r2SCAN gives TiW₂Ni (F4̄3m) a calculated electronic band gap of 0.00 eV.

r2SCAN+rVV10 predicts that CoMn₂S₃ (Immm) has a calculated electronic band gap of 0.66 eV.

r2SCANh gives RbCaScS₃ (P2₁/m) a calculated electronic band gap of 2.89 eV.

r2SCAN predicts that Mo3GeSi5 (P-4m2) has a calculated electronic band gap of 0.00 eV.

r2SCAN gives HfWRu (P4mm) a calculated electronic band gap of 0.00 eV.

DD-r2SCANH predicts that BeO (I41md) has a calculated electronic band gap of 7.88 eV. Experiment gives BeO (wurtzite, P63mc) a band gap of 10.6 eV.

r2SCAN gives BaY₂MnHPO₂F₂ (R3m) a calculated electronic band gap of 1.56 eV.

r2SCAN+rVV10 gives GaCrMoTe4 (P21/m) a calculated electronic band gap of 0.00 eV.

r2SCAN predicts that Sc₅Ge₂ (Pnma) has a calculated electronic band gap of 0.00 eV.

r2SCAN+rVV10 predicts that La₂NiSnS₆ (C2/m) has a calculated electronic band gap of 0.50 eV.

r2SCAN predicts that Ba₂HfReN₅ (P4/nmm) has a calculated electronic band gap of 1.32 eV.

r2SCAN predicts that KClO₃ phase II (R3m) has a calculated electronic band gap of 5.53 eV. Measurements on KClO3 (P21/m) find a band gap of 8.0 eV (reflection and photoemission yield spectra).

r2SCAN predicts that CaCd₂Cl₆ (Pnnm) has a calculated electronic band gap of 3.99 eV.

r2SCAN gives YMoAlC (F4̄3m) a calculated electronic band gap of 0.00 eV.

r2SCAN predicts that ThMn3Ga2 (P6/mmm) has a calculated electronic band gap of 0.00 eV.

HSE06+D3 predicts that Ti2SeS2 (C2/c) has a calculated electronic band gap of 0.78 eV.